Calculated properties

1. Al$_{2}$GaP$_{3}$ (I$\bar{4}$m2, #119), -1% (001) biaxial strain: r²SCAN lattice parameter a 3.827 Å, unit-cell parameter c 16.54 Å, mass density 2.970 g/cm³, average distance from each atom to its closest neighbor 2.357 Å, shortest Ga nearest-neighbour distance 2.358 Å, longest Ga bond length in the first coordination shell 2.358 Å
2. LaIrGe2Sn (I4mm): r2SCAN-L electronic DOS in a window of about ±0.2 eV centered on the Fermi energy 0.374 states/eV per atom
3. Hf6Te3Se (Amm2): HSE06+D3(BJ) theoretical E$_{gap}$ 0.00 eV
4. Cu$_{2}$HfSi$_{2}$ (I4/mmm, #139): MS0 electronic DOS in a window of about ±0.2 eV centered on the Fermi energy 0.236 states/eV per atom
5. CuLi$_{4}$KO$_{2}$Se (P4/mmm, #123): r²SCAN conduction-band effective mass 0.97 mₑ
6. Al$_{2}$SrO$_{4}$ (Pnma, #62), at p = 10 GPa: PBEsol V/N 9.6 Å³ per atom [lab value: Al2SrO4 (P21) at ambient pressure: volume 13.71 Å³/atom (diffraction)]
7. PbCa$_{2}$Se$_{3}$ (P$\bar{3}$m1, #164): r²SCAN (remark: without LO-TO splitting) highest Γ-point phonon frequency 249 cm^-1
8. AlInBaGe$_{2}$ (P3m1, #156): PBEsol bulk elastic modulus 50 GPa
9. Cs$_{3}$FCl$_{2}$ (P$\bar{3}$m1, #164): r²SCAN V/N 36.8 Å³ per atom
10. Pt$_{2}$Mo (Immm, #71), -1.6% (100) biaxial strain: PET-OMat-S (machine-learned potential) (remark: without LO-TO splitting) highest Γ-point phonon frequency 189 cm^-1
11. SnLi (P2/m, #10): HISS theoretical E$_{gap}$ 0.00 eV [lab value: band gap 0 eV (metallic, no gap)]
12. RbCoF6 (R-3m), on the lattice of RbIrF6: SCAN+rVV10 electronic DOS in a window of about ±0.2 eV centered on the Fermi energy 0.903 states/eV per atom, spin polarisation in the vicinity of the Fermi level -100 %, max. atomic spin moment m$_{s}$ 1.274 Bohr magnetons